{"compound": "tetragonal Nb₂CrB₂", "space_group": "#127", "method": "GGA-PBEsol", "E_f [eV atom⁻¹]": -0.69}
{"compound": "cubic Pd₂ZrSn(111) surface", "space_group": "#225", "method": "r²SCAN", "electron work function [eV]": 4.70}
{"compound": "tetragonal MnFeCo₂", "space_group": "#123", "method": "r²SCAN", "volume [Å^3/atom]": 11.5}
{"compound": "monoclinic LaSbO₃", "space_group": "#11", "method": "r²SCAN", "magnetic moment per atom [μB per atom]": 0.00}
{"compound": "tetragonal Ba₄Zr₃O₁₀(001) surface", "space_group": "#139", "method": "the study of adsorption in HSE06+D4 (starting from r2SCAN's structures)", "F adsorption energy (HSE06+D4) [eV]": 0.861}
{"compound": "orthorhombic SrAu₂SiSe₄", "space_group": "#23", "method": "r2SCAN+rVV10", "volume [Å^3/atom]": 25.9}
{"compound": "B8 aluminium arsenide", "method": "r²SCAN", "volume [Å^3/atom]": 18.1, "experiment": "AlAs (F-43m): volume 22.67 Å³/atom (diffraction)"}
{"compound": "Li3Cu6Al", "space_group": "P21/m", "method": "GGA-PBEsol", "ρ [g cm⁻³]": 5.84, "ΔE vs. competing phases [meV/atom]": 45, "density of states at the Fermi energy [per eV per atom]": 0.28}